Calculated properties

Formula & Symmetry & System & Functional & Remark & Result & measured \\
\hline
SnSbO₄ & Cmmm & 600 K & DFT (r2SCAN) & - & frequency at which the normalised accumulated lattice thermal conductivity for 100 nm crystallites reaches 50% 105 cm⁻¹; frequency at which the normalised accumulated lattice thermal conductivity for 100 nm crystallites reaches 90% 382 cm⁻¹ & - \\
Zn₄Pt₄Mg₅ & I4/m & - & DFT (r2SCAN) & - & electric field gradient (EFG) V_zz at platinum nuclei 8.83 ×10²¹ V/m²; (V_xx − V_yy)/V_zz at the Pt site 0.86 & - \\
tetragonal CsAuI3 perovskite & I4/mmm & - & r2SCAN+rVV10 shifted to the HSE06 gap & - & direct-transition absorption coefficient α(589 nm) 31 per μm & - \\
RhNi₆Cr & P6̄m2 & - & r2SCAN+SOC & - & local orbital moment on Cr for spin quantisation along the c axis -0.002 μ_B; local orbital moment on Rh for spin quantisation along the c axis 0.069 μ_B; μ_orb of Cr (spins ∥ a) -0.003 μ_B; μ_orb of Rh (spins ∥ a) 0.073 μ_B & - \\
Y₂C electride & R3̄m & - & vdW-DF-cx & - & net spin moment 0.12 μB per atom & - \\
Pd₄La₃P₄ & Immm & - & DFT (r2SCAN) & - & CIELAB a* (+ red, − green) 1; b* 5 & - \\
AlPO₄ & P2₁ & - & DFT (r2SCAN) & signs depend on the cell's orientation & Pockels coefficient r22 0.04 pm/V; Pockels coefficient r32 -0.03 pm/V & - \\
Tl2CdGeTe4 & I-42m & - & r2SCAN+rVV10 & - & rms displacement of Tl along c at 298 K 0.183 angstrom; u_rms of Tl perpendicular to c at 298 K 0.206 angstrom; rms displacement of Cd along c at 298 K 0.113 angstrom; u_rms of Cd perpendicular to c at 298 K 0.180 angstrom; rms displacement of Ge along c at 298 K 0.106 angstrom; u_rms of Ge perpendicular to c at 298 K 0.130 angstrom & - \\
RuMnO₄ & I4₁md & - & r2SCAN+U & - & n(Mn 3d) per atom summed over filled states 4.8; band center ε_3d − E_VBM of occupied Mn states -5.21 eV; n(Ru 4d) per atom summed over filled states 5.8; band center ε_4d − E_VBM of occupied Ru states -3.74 eV; n(O 2p) per atom summed over filled states 4.9; band center ε_2p − E_VBM of occupied O states -4.64 eV & - \\
ZrNiIr & P63/mmc & 193Ir Mössbauer spectrum & DFT (r2SCAN) & - & QS(Ir) -3.57 mm/s; electric field gradient (EFG) V_zz at iridium nuclei -23.1 ×10²¹ V/m²; (V_xx − V_yy)/V_zz at the Ir site 0.00 & - \\
SrRh2SnP & P4/nmm & - & DFT (r2SCAN) & metallic, and in good metals electrons carry most of the heat & K/μ 2.94; longitudinal sound velocity v_L 4.69 km s⁻¹; v_t 2.27 km s⁻¹; average acoustic velocity 2.55 km s⁻¹; Debye temperature 284 K; minimum lattice contribution to the thermal conductivity 0.72 W/m·K & - \\
LaPd2Pt3 & P6/mmm & - & DFT (r2SCAN) & - & electric field gradient (EFG) V_zz at platinum nuclei -19.1 ×10²¹ V/m²; (V_xx − V_yy)/V_zz at the Pt site 0.87 & - \\
IrEuGe₂ & Cmcm & 193Ir Mössbauer spectrum & DFT (r2SCAN) & - & QS(Ir) 1.03 mm/s; electric field gradient (EFG) V_zz at iridium nuclei 6.06 ×10²¹ V/m²; (V_xx − V_yy)/V_zz at the Ir site 0.79 & - \\
In₄IrY & Cmcm & - & DFT (r2SCAN) & - & electric field gradient (EFG) V_zz at iridium nuclei 9.29 ×10²¹ V/m²; (V_xx − V_yy)/V_zz at the Ir site 0.23; abs(C_Q) for Ir 183 MHz; position of the highest-frequency peak in the iridium NQR spectrum 92.5 MHz & - \\
GaPtCe₂ & Amm2 & - & DFT (r2SCAN) & - & average Bader volume of Ce 23.0 Å³; average Bader volume of Pt 29.5 Å³; average Bader volume of Ga 24.1 Å³ & - \\
IrRhNb₁₄ & Cmmm & 193Ir Mössbauer spectrum & DFT (r2SCAN) & - & QS(Ir) 3.86 mm/s; electric field gradient (EFG) V_zz at iridium nuclei 24.6 ×10²¹ V/m²; (V_xx − V_yy)/V_zz at the Ir site 0.32 & - \\
SnNi₄Mn & C2/m & - & r2SCAN+SOC & - & m_orb(Mn) for M ∥ b 0.018 μ_B; orbital moment per Mn atom for M ∥ [0.11 0 1] 0.019 μ_B & - \\
half-Heusler NiDySb & - & - & revTPSS & - & cell length a 6.260 angstrom & a = 6.308 Å (diffraction) \\
In₄IrMg & I4/mcm & - & DFT (r2SCAN) & - & electric field gradient (EFG) V_zz at iridium nuclei 8.63 ×10²¹ V/m²; (V_xx − V_yy)/V_zz at the Ir site 0.00 & - \\
Ca2CoIrO6 & P21/c & 193Ir Mössbauer spectrum & DFT (r2SCAN) & - & QS(Ir) 0.63 mm/s; electric field gradient (EFG) V_zz at iridium nuclei 3.96 ×10²¹ V/m²; (V_xx − V_yy)/V_zz at the Ir site 0.46 & - \\
ThOTe & P4/nmm & using the r²SCAN-relaxed structure & G₀W₀@r2SCAN, plus r2SCAN's shift by spin-orbit coupling & it relaxed far from the starting structure & theoretical band gap E_g 1.49 eV & optical gap 1.45 eV (at an unstated temperature, by optical absorption, on a single crystal) \\
sulvanite-type VCu₃Te₄ & - & electrons & HSE06+SOC & - & Seebeck coefficient at 900 K and a carrier concentration of 1e+18 cm⁻³ -158 uV/K; Seebeck coefficient at 900 K and a carrier concentration of 1e+19 cm⁻³ -574 uV/K; Seebeck coefficient at 900 K and a carrier concentration of 1e+20 cm⁻³ -392 uV/K; Seebeck coefficient at 900 K and a carrier concentration of 1e+21 cm⁻³ -205 uV/K & - \\
Pd₅Cr & P6̄2m & - & r2SCAN+SOC & - & local orbital moment on Cr for spin quantisation along the c axis 0.038 μ_B; μ_orb of Cr (spins ∥ a) 0.032 μ_B & - \\
PtPdV & Imm2 & - & r2SCAN+SOC & - & anisotropy constant K 2.12 MJ/m³; E_MAE 0.57 meV per magnetic atom & - \\